Simulation summary

compound & symmetry & system & functional & volume [Å³ per atom] & measured \\
\hline
W3NiP4 & R3m & no spin & r2SCAN & 14 & - \\
lithium yttrium palladium arsenide (LiYPd2As2) & P-3m1 & - & r2SCAN & 17 & - \\
Tl2GeSe2 & R-3m & - & r²SCAN+rVV10 & 27 & - \\
BaSn2Te2S & Pm & - & r2SCAN & 34 & - \\
SnGeI4 & P2/c & - & rev-vdW-DF2 & 39 & - \\
BaAl2TeI6 & P1 & - & r²SCAN+rVV10 & 47 & - \\
InGeTe3 & R-3 & - & rev-vdW-DF2 & 32 & - \\
PdSbAs & P213 & - & r2SCAN & 21 & - \\
magnesium zirconium nitride (MgZrN2) & I41/amd & - & r²SCAN+rVV10 & 11 & - \\
lutetium indium gallium oxide (LuInGa2O6) & Cm & - & r2SCAN & 13 & - \\
La3Ir2C2I2 & Immm & - & r²SCAN+rVV10 & 25 & - \\
trigonal yttrium oxyfluoride & - & - & r2SCAN & 13 & volume 13.10 Å³/atom (diffraction) \\
calcium hydride (Ca2H) & R-3m & ISPIN = 1 & r2SCAN & 25 & - \\
BaHg2Sn2 intermetallic & I4/mmm & - & PBEsol & 29 & - \\
SrAl2P2 & P63/mmc & - & r2SCAN & 23 & - \\
GaAl2Ge3 & P2/m & - & r2SCAN & 18 & - \\